Simulation summary

Formula; Space group; Case; Method; Remark; Result; experiment
orthorhombic SiGe; Pmna, orthorhombic; biaxially strained by -3% in the (001) plane; PET-MAD-S 1.6 (machine-learned potential); -; "E(ε) − E(0) 16.70 meV/atom; direction-averaged in-plane stress σip (positive for tension) -4.368 GPa"; -
orthorhombic CdZnTe₂; Pmn2₁, orthorhombic; -; bond-order (force field); -; average volume per atom 30.6 Å3/atom; -
rhombohedral MnWF₆; R3̄, rhombohedral; -; PET-OMat-S (machine-learned potential); -; average volume per atom 16.7 Å3/atom; -
Sr2PbNbO6; P4/mmm; -; DFT-PBEsol; -; average volume per atom 14.6 Å3/atom; -
orthorhombic Zn₃Se₂S; Imm2, orthorhombic; -; DFT (LDA); -; average volume per atom 21.1 Å3/atom; -
monoclinic H₄MnO₂Br₂; C2/m, monoclinic; +3% strain applied along the [010] axis; DFT-r2SCAN; not the ground state; "largest atomic spin magnetic moment 4.545 μ_B; E(ε) − E(0) 0.669 meV/atom; σ (uniaxial, tension positive) 0.591 GPa"; -
tetragonal Mn₆ZnGaC₂; P4/mmm, tetragonal; -; SCAN; doubtful: it includes the strain energy of another functional's geometry; E_f -0.02 eV per atom; -
SnMgS2; P4mm; at 2 GPa; r2SCAN+rVV10; -; average volume per atom 23.1 Å3/atom; -
AlIn4GaTe6; -; sheet; DFT-PBE; doubtful; ionization energy 5.34 eV; -
GeSi5N8; I-4; +1.5% biaxial strain in the (100) plane; DFT-r2SCAN; -; conduction-band effective mass 0.80 m₀; -
orthorhombic LaMn₂NiIn₆; Pmmn, orthorhombic; -; DFT-PBE; -; largest atomic spin magnetic moment 2.980 μ_B; -
half-Heusler NiMnSb; F-43m; +2.4% uniaxial strain along [001]; DFT-PBEsol; -; average volume per atom 16.5 Å3/atom; unstrained NiMnSb (F-43m): volume 17.16 Å³/atom (diffraction)
rhombohedral Tl₈C₄Te₂SeS; R3m, rhombohedral; biaxially strained by +2% in the (112̄0) plane; DFT-r2SCAN; -; average volume per atom 26.4 Å3/atom; -
orthorhombic MnFe₂CoNi₈; Pmm2, orthorhombic; biaxially strained by +1.6% in the (010) plane; PET-OMat-S (machine-learned potential); -; "E(ε) − E(0) 3.866 meV/atom; direction-averaged in-plane stress σip (positive for tension) 3.367 GPa"; -
ScBN2; P3m1; -; MACE-MPA-0 (machine-learned potential); -; average volume per atom 10.0 Å3/atom; -
hexagonal Ga₂SeS; P6̄m2, hexagonal; -; DFT (LDA); -; calculated bandgap 0.76 eV; -